Task: estimate the HSE06 hybrid DFT result for orthorhombic YGeNO₂ (#74).
Answer: conduction-band effective mass 0.70 m_0

Task: estimate the r2SCAN+SOC result for rhombohedral V₂AuC (#166).
Answer: cell volume per atom 12.4 A^3/atom

Q: What does DFT (PBEsol) give for trigonal RbNa₅P₂ (#156) (remark: doubtful: the gap is so narrow that the bands may be crossed or inverted)?
A: The computed minimum direct energy gap is 0.091 eV.

Q: What does DFT-LDA give for tetragonal LaY₂ZrO (#123)?
A: The density of states within about 0.2 eV of the Fermi energy is 0.928 states/eV per atom.

Task: estimate the DFT (PBEsol) result for monoclinic K₂CaI₂Br₂ (#8).
Answer: ε∞ (isotropic average) 3.252 and long-wavelength index of refraction (isotropic average) 1.803

Q: What does r2SCAN meta-GGA give for CsBrF2 (R-3m) (-0.75% biaxial strain in the (0001) plane)?
A: The minimum optical phonon frequency ω_min at the Γ point (imaginary modes negative) is 76.31 cm^-1, the ε∞ (isotropic average) is 2.608, the long-wavelength index of refraction (isotropic average) is 1.615 and the optical anisotropy Δn (ne − no) is 0.224.

Q: What does SevenNet-l3i5 (machine-learned potential) give for AlGaSe3 (Cc)?
A: The Voigt–Reuss–Hill shear modulus is 9.81 GPa, the Hill-averaged Young's modulus is 25.80 GPa, the highest Γ-point phonon frequency of the simulation cell is 408.0 cm^-1, the formation energy referenced to the I41md phases of Ga₂Se₃ and Al₂Se₃ is 0.010 meV/atom, the Poisson's ratio (Voigt–Reuss–Hill average) is 0.316 and the polycrystalline longitudinal sound velocity is 3.093 km s⁻¹.

Task: estimate the r2SCAN+SOC result for tetragonal Ba₂TaSnO₆ (#123) (ε_[110] = +1.5%, uniaxial).
Answer: density of states within about 0.2 eV of the Fermi energy 0.100 states/eV per atom, ΔE vs. the undeformed cell 2.218 meV/atom and stress along the uniaxial loading direction (positive for tension) 3.266 GPa

Task: estimate the vdW-DF2 result for monoclinic CuCdI₃ (#12).
Answer: conduction-band effective mass 0.21 m_0

Q: What does r2SCAN+D3(BJ) give for trigonal Nb₂Ru (#164) (pressure: 2 GPa)?
A: The cell volume per atom is 16.0 A^3/atom.

Task: estimate the B1WC result for tetragonal TiSnS₄ (#82) (keeping the HfSnS₄ lattice).
Answer: computed minimum direct energy gap 2.186 eV

Q: What does r2SCANh give for Cd3HgSTe3 (Pm) (at 1.5 GPa)?
A: The computed electronic band gap is 1.09 eV.

Q: What does MACE-MPA-0 (machine-learned potential) give for cubic Ni₂CuAl (#225) (remark: without LO-TO splitting)?
A: The maximum zone-center phonon frequency (no LO-TO splitting) is 300 cm^-1.

Q: What does rev-vdW-DF2 give for In2BP3 (I-4m2)?
A: The computed electronic band gap is 0.27 eV.

Experiment gives BaZrO3 (cubic perovskite, Pm-3m) a highest zone-centre phonon of 520 cm⁻¹ (ceramic, IR spectroscopy).
Task: estimate the r2SCAN+D3(BJ)-ATM result for BaZrO3 (I4/mcm) (remark: without LO-TO splitting).
Answer: maximum zone-center phonon frequency (no LO-TO splitting) 806 cm^-1

In experiments on Ce2O2Te (I4/mmm), the band gap is 2.1 eV (powder, diffuse reflectance).
Q: What does HISS give for trigonal cerium oxytelluride (#164) (remark: doubtful)?
A: The computed electronic band gap is 2.16 eV.

Task: estimate the r2SCAN meta-GGA result for orthorhombic NbPd₂ (#71).
Answer: total EPC strength λ 0.400 and electron mean free path λ (300 K) 7.941 nm

Measurements on unstrained AgInO2 (R-3m) find a volume of 14.63 Å³/atom (diffraction).
Q: What does mBEEF give for 3R-silver indium oxide (ε_[112̄0] = -2%, uniaxial)?
A: The cell volume per atom is 14.9 A^3/atom.

Q: What does rMS-RPBEl give for trigonal BaSrAl₄O₈ (#162)?
A: The hole conductivity effective mass (directional harmonic mean) is 2.555 m_0.

Experimentally, unstrained Ba3V2O8 (rhombohedral, R-3m) has an optical gap of 4.0 eV (fundamental absorption boundary, optical absorption).
Q: What does PBE0 give for rhombohedral barium orthovanadate (#166) (ε_[11̄00] = +1.5%, uniaxial)?
A: The computed electronic band gap is 6.13 eV.

Q: What does r2SCAN meta-GGA give for tetragonal Ca₂OTe (#122)?
A: The ρ is 3.797 g/cc, the mean NN distance is 2.478 Å, the length of lattice vector a is 6.922 Å, the unit cell dimension c is 8.168 Å and the Ca-site bond length averaged over the 2 nearest neighbours is 2.246 Å.

Q: What does r2SCAN meta-GGA give for rhombohedral In₃AlAs₃P (#160)?
A: The minimum optical phonon frequency ω_min at the Γ point (imaginary modes negative) is 39.29 cm^-1, the directionally averaged lattice thermal conductivity κL at 300 K is 18.57 W/m·K, the κL (⊥ c, 300 K) is 21.41 W/m·K and the Tr(κL)/3 at 300 K with zero isotopic mass variance is 18.60 W/m·K.

Task: estimate the MACE-MPA-0 (machine-learned potential) result for tetragonal LaFe₂Ge₂ (#139) (+1.6% [100] uniaxial strain, lateral dimensions fixed) (remark: without LO-TO splitting).
Answer: maximum zone-center phonon frequency (no LO-TO splitting) 252 cm^-1

Q: What does WC give for Hf4AuGeN2 (P-6m2)?
A: The density of states within about 0.2 eV of the Fermi energy is 0.360 states/eV per atom.